Calculated properties

GaNiHf [P-62m] / r²SCAN / atomic volume 15.2 Å³ per atom
Nb7TiLa4Li8O28 [Cm] / r²SCAN / atomic volume 11.8 Å³ per atom
tetragonal bismuth iron oxide / r2SCAN+U / atomic volume 13.3 Å³ per atom [experiment: BiFeO3 (R3c): volume 12.47 Å³/atom (295 K, diffraction)]
TiCs2S3 [Cmcm] / r²SCAN / atomic volume 31.5 Å³ per atom
Ca2LiSi2 [C2/m] / r²SCAN / atomic volume 22.4 Å³ per atom
CaMoF6 [R-3] / r2SCAN+U / atomic volume 16.3 Å³ per atom
Co2B [I4/mcm] / r²SCAN / atomic volume 8.6 Å³ per atom [experiment: volume 8.85 Å³/atom (diffraction)]
Ca2Sr2As2O [I4/mmm] / r²SCAN / atomic volume 24.6 Å³ per atom